Formula, Space group, Case, Method, Remark, Result, experimental value
WFe2Al, Fm-3m, on the lattice of NbFe2Al, AM05, -, electronic DOS in a window of about ±0.2 eV centered on the Fermi energy 0.860 states/eV per atom; average vF 1.783 10⁵ m/s; spin polarisation of the electronic states near the Fermi level 86.64 %; max. atomic spin moment ms 0.530 Bohr magnetons, -
orthorhombic Ca3Os2MnO9 (calcium osmium manganese oxide), No. 63, -, DFT-r2SCAN, -, "calculated lowest unoccupied minus highest occupied band energy on the Brillouin-zone sampling grid (can exceed the band gap, 0 if smaller than 0.1 eV) 0.28 eV", -
trigonal Mg6SSe5, No. 156, -, DFT-PBE, -, volume 26.2 Å^3/atom, -
cubic LiF (lithium fluoride), No. 225, at a pressure of 5 GPa, DFT (LDA), -, volume 7.1 Å^3/atom, LiF (Fm-3m) at ambient pressure: volume = 8.17 Å³/atom (diffraction)
rhombohedral ordered Hf0.5Zr0.5C, No. 166, -, DFT-r2SCAN, without LO-TO splitting, ω_max(Γ) 689 cm^-1, -
V2H, C2/m, -, DFT-PBE, -, volume 9.7 Å^3/atom, -
monoclinic Zn2GeSiN4, No. 4, +0.5% (001) biaxial strain, DFT (LDA), -, elastic strain energy 0.615 meV/atom; mean biaxial stress (tension positive) 2.031 GPa, -
monoclinic ScIn2AlO6 (scandium indium aluminum oxide), No. 8, "+1% [100] uniaxial strain, lateral dimensions fixed", DFT-PBE, doubtful, hole effective mass (harmonic mean over directions) 2.831 m_0, -
Sn3PtS8 (tin platinum sulfide), -, two-dimensional structure, DFT-r2SCAN, -, ionization energy 6.80 eV, -
cubic NaAg3I4 (sodium silver iodide), No. 215, -0.75% (001) biaxial strain, HSE06@PBE, -, calculated band gap 2.88 eV, -
orthorhombic Si2Al3, No. 71, -, DFT-PBEsol, -, density 2.990 g/cm³; mean nearest-neighbor separation 2.637 Å; unit cell dimension a 2.834 Å; unit cell dimension b 3.990 Å; mean bond length between the Si site and its 12 nearest neighbours 2.766 Å, -
trigonal Ga2AlBN2As2, No. 156, -, WC, -, calculated band gap 0.00 eV, -
rutile TiO2, P42/mnm, -, LDA+U, -, c33 496.4 GPa; c44 122.5 GPa; Poisson's ratio (Hill) 0.303; polycrystalline longitudinal elastic wave velocity vl 9.577 km s⁻¹; transverse sound velocity vt of the polycrystalline aggregate 5.091 km s⁻¹; Debye temperature (elastic) 777.1 K, "C33 = 469.9 GPa (rutile, single crystal), C44 = 124.43 GPa (rutile, single crystal, 298 K), Poisson's ratio = 0.28 (rutile), longitudinal speed of sound = 9.26 km/s (Voigt-Reuss-Hill average of measured elastic constants), transverse speed of sound = 5.4 km/s (rutile, single crystal), Debye temperature = 758 K (rutile)"
orthorhombic Nb3VO8 (niobium vanadium oxide), No. 65, -, revTPSS, doubtful: it includes the strain energy of another functional's geometry, ΔHf -2.50 eV per atom, -
rhombohedral B6N5P, No. 155, -, rVV10, -, volume 10.5 Å^3/atom, -
orthorhombic La2PtAlSn2 intermetallic, No. 44, -, DFT-PBE, -, density 7.588 g/cm³; mean nearest-neighbor separation 2.882 Å; unit cell dimension a 4.445 Å; unit cell dimension b 4.447 Å; cell parameter along the c axis 16.32 Å; mean bond length between the Sn site and its 3 nearest neighbours 2.646 Å, -
tetragonal Ru2CoPdSi8 (ruthenium cobalt palladium silicide), No. 99, -, MACE-MPA-0 (machine-learned potential), -, VRH shear modulus G 35.69 GPa; E_VRH 99.88 GPa; c11 180.2 GPa; c12 144.1 GPa; c13 159.3 GPa; c33 228.8 GPa, -
orthorhombic SrZrGe2Si2, No. 44, -, DFT-PBE, -, density 4.879 g/cm³; mean nearest-neighbor separation 2.611 Å; unit cell dimension a 3.842 Å; unit cell dimension b 3.903 Å; mean bond length between the Sr site and its 16 nearest neighbours 3.522 Å, -
orthorhombic CsHgSe (cesium mercury selenide), No. 63, -, DFT-PBEsol, -, electronic DOS in a window of about ±0.2 eV centered on the Fermi energy 0.952 states/eV per atom, -
tetragonal BaSrTi2O6 (barium strontium titanium oxide), No. 123, "+1% [001] uniaxial strain, lateral dimensions fixed", r2SCAN+D3(BJ), -, electron effective mass 0.62 m_0, -
tetragonal Ba2HfTe4 (barium hafnium telluride), No. 139, -, RPBE, doubtful, electronic DOS in a window of about ±0.2 eV centered on the Fermi energy 0.079 states/eV per atom, -
SiO2, I41/amd, -, DFT-PBE, -, volume 8.9 Å^3/atom, SiO2 (P3221): volume = 12.56 Å³/atom (diffraction)
monoclinic W2NiBP2, No. 12, -, DFT-PBE, -, unit cell dimension a 12.45 Å; unit cell dimension b 3.216 Å; cell parameter along the c axis 8.151 Å; β (conventional cell) 104.2 degrees, -
monoclinic ScAlO3 (scandium aluminum oxide), No. 9, -, MACE-MPA-0 (machine-learned potential), -, lowest Γ-point phonon frequency excluding acoustic modes (imaginary reported as negative) 142.3 cm^-1, -